Benchmark for C6H6MnO6S (Pnma)

Volume. Calculations give 10.81 Å³/atom with r2SCAN+rVV10. In the lab it is 11.22 Å³/atom (293 K, diffraction).